Simulation summary

We ran HSEsol on F substituting for O (next to 1 Ga) in Sc2InGaO6 (Cm) (1 in 18) and found that its computed largest gap near EF is 3.040 eV, its computed energy separation between the highest filled and lowest empty states is 0.581 eV, its total spin magnetic moment of the cell is 1 μ_B and its maximum site-projected spin moment is 0.179 μ_B.

When Ga1 In1 Sb2 (C2, #5) is calculated with r²SCAN+rVV10, the computed largest gap near EF is 0.237 eV and the computed energy separation between the highest filled and lowest empty states is 0.237 eV. As measured, Ga0.5In0.5Sb (alloy, F-43m) has a band gap of 0.43 eV.

When a neutral N vacancy (site 3 of 4) in B3 N2 P1 (Cm, #8) (cell size N_atoms = 36) is calculated with GFN1-xTB (tight binding), the computed largest gap near EF is 1.929 eV and the computed energy separation between the highest filled and lowest empty states is 0.000 eV.

When Pb2ZrTiO6 (Amm2) is calculated with r2SCAN, the computed largest gap near EF is 3.122 eV and the computed energy separation between the highest filled and lowest empty states is 3.122 eV.

When a neutral Sb vacancy (site 3 of 3) in a sheet of Bi1 Sb3 Te6 (cell size N_atoms = 20) is calculated with PBE+D3, the computed largest gap near EF is 0.681 eV and the computed energy separation between the highest filled and lowest empty states is 0.000 eV.

We ran r2SCAN on a neutral Se-on-Te antisite defect (site 3 of 3) in Cd6 S1 Se2 Te3 (P3m1, #156) (cell size N_atoms = 36) and found that its computed largest gap near EF is 0.600 eV and its computed energy separation between the highest filled and lowest empty states is 0.600 eV.

When a substitutional C impurity at the Ge site (site 3 of 6) in Ge1 Si1 (P3m1, #156) (substituted fraction x = 1/18) is calculated with HSE06, the computed largest gap near EF is 0.500 eV and the computed energy separation between the highest filled and lowest empty states is 0.500 eV. As measured, Si0.5Ge0.5 (alloy, amorphous) has an optical gap of 1.43 eV (film, hydrogenated a-Si,Ge:H, about 50 at.% Ge, magnetron sputtered, Tauc plot).

We ran PBE+D3 on γ-GaSe and found that its computed largest gap near EF is 0.769 eV and its computed energy separation between the highest filled and lowest empty states is 0.769 eV. Experiment gives it a band gap of 2.1 eV (Photoluminescence).

When rhombohedral ZnIn2S4 (R3m, #160) is calculated with HSE06@PBE, the computed largest gap near EF is 1.389 eV and the computed energy separation between the highest filled and lowest empty states is 1.389 eV. In experiments on ZnIn2S4 (R3m), the band gap is 2.86 eV (300 K, direct, allowed, optical).

We ran PBE0@PBE on β-Ga2Se3 (Cc, #9) and found that its computed largest gap near EF is 2.852 eV and its computed energy separation between the highest filled and lowest empty states is 2.852 eV. As measured, it has a band gap of 1.98 eV (β, 300 K, indirect, optical absorption).

When WO3 (P21/c) is calculated with HSE06, the computed largest gap near EF is 2.701 eV and the computed energy separation between the highest filled and lowest empty states is 2.701 eV. When WO3 (monoclinic) is measured, the band gap is 2.6 eV (approximate value).

When 2H-SiC (+1.5% biaxial strain in the (0001) plane) is calculated with HSE06, the computed largest gap near EF is 3.347 eV and the computed energy separation between the highest filled and lowest empty states is 3.347 eV. When unstrained SiC (2H, P63mc) is measured, the band gap is 3.2 eV.